HSE06 run on NiTiO3 (R3c) finished: net magnetization = 0.00 μB per atom [lab value: NiTiO3 (R-3): saturation moment per atom 0.446 μB (in a saturating field, 1.5 K, pulsed-field magnetisation)]
r2SCAN run on monoclinic Bi3 Li1 O8 (P21/c) finished: density = 8.04 g/cc, decomposition energy ΔEd (compound minus competing phases) = 79 meV atom⁻¹, crystal binding energy relative to isolated atoms = 3.63 eV/atom
r²SCAN+rVV10 run on SrCa4Ni5B5N5 (P4/n) finished: density = 4.66 g/cc, decomposition energy ΔEd (compound minus competing phases) = 12 meV atom⁻¹, crystal binding energy relative to isolated atoms = 5.52 eV/atom, DOS at EF = 0.12 per eV per atom
r2SCAN run on orthorhombic N2 O1 Si2 (Imm2) finished: shear modulus = 95 GPa, tensile modulus = 227 GPa [lab value: N2 O1 Si2 (Cmc21): shear modulus 90.6 GPa (polycrystal, 100% dense, ultrasonic pulse-echo overlap and resonance), Young's modulus 230 GPa (ceramic, extrapolated to zero porosity, MgO additive, ultrasonic phase comparison)]